Simulation summary

DFT (PBEsol) predicts that tetragonal InAu<sub>2</sub>Ca (space group P4/mmm) has an orientationally averaged ρλ figure of merit of 10.32 10⁻¹⁶ Ω m², a resistivity–mean free path product in the basal plane of 11.74 10⁻¹⁶ Ω m², a ρλ along the c-axis of 8.308 10⁻¹⁶ Ω m², a Poisson's ratio (Hill) of 0.357, a speed of sound (longitudinal, polycrystalline) of 3.127 km/s and a S-wave velocity of the polycrystalline material of 1.476 km/s.
r2SCAN meta-GGA predicts that cubic ZrY<sub>3</sub> (space group Pm-3m) has a ρ(300 K) of 71 μΩ-cm.
DFT (PBEsol) gives hexagonal AlAuNb (space group P6<sub>3</sub>/mmc) an elastic stiffness coefficient c<sub>33</sub> of 238.1 GPa, an elastic stiffness coefficient c<sub>44</sub> of 81.93 GPa, a Poisson's ratio (Hill) of 0.305, a speed of sound (longitudinal, polycrystalline) of 5.076 km/s, a S-wave velocity of the polycrystalline material of 2.690 km/s and a Debye temperature (elastic) of 352.1 K.
r2SCAN meta-GGA gives TiNbVBi (space group I4/mmm) (-1% biaxial strain in the (100) plane) a lowest zone-centre optic mode frequency (negative when imaginary) of 75.02 1/cm.
DFT (PBEsol) gives YCuAg3Zn2 (space group Fmm2) a formation energy per atom of -0.2 eV/atom.
DFT (PBEsol) gives rhombohedral zinc silicon nitride (space group R3m) (under 9 GPa) (remark: without LO-TO splitting) a top zone-centre optical mode of 1038 1/cm.
vdW-DF2 predicts that tetragonal GaIn<sub>2</sub>P<sub>3</sub> (space group I-4m2) (biaxial ε<sub>∥</sub> = -2.25%, (001) plane) has an energy relative to the unstrained structure of 7.152 meV/atom and a mean in-plane stress σ<sub>∥</sub> (positive = tensile) of -1.973 GPa.
HSE06 hybrid DFT predicts that YScO3 (space group Pnma) has a calculated energy gap of 6.3 eV. When YScO3 (phase not stated) is measured, the band gap is 5.8 eV (film, co-sputtered on Ge).
r2SCAN meta-GGA gives L10 CuAu (ε_[100] = -1%, uniaxial) a lattice constant c of 3.696 Å, a crystal density of 14.92 g/cm^3, an average nearest-neighbour interatomic distance of 2.709 Å, a min. Au–1NN distance of 2.709 Å, a first-shell Au bond distance (max.) of 2.823 Å and a mean lateral strain ε<sub>lat</sub> of 0.394 %. Experimentally, unstrained CuAu (tetra-auricupride, P4/mmm) has a density of 15.03 g/cm³. Experimentally, unstrained CuAu (P4/mmm) has a = 2.8, c = 3.67 Å (X-ray diffraction).
DFT (PBEsol) predicts that BaYCuSe3 (space group Cmcm) (-3% biaxial strain in the (001) plane, other dimensions held) (remark: doubtful) has an ε<sub>∞</sub> (isotropic average) of 8.335 and a mean long-wavelength refractive index of 2.887.
MS0 predicts that cubic pyrochlore calcium pyrotantalate (ε_[111] = -3%, uniaxial) has a V/N of 13 Å^3/atom. Experiment gives unstrained Ca2Ta2O7 (Fd-3m) a volume of 12.67 Å³/atom (diffraction).
r2SCAN meta-GGA gives CuS (space group P63mc) (+1.2% biaxial strain in the (0001) plane) a lowest zone-centre optic mode frequency (negative when imaginary) of 23.40 1/cm.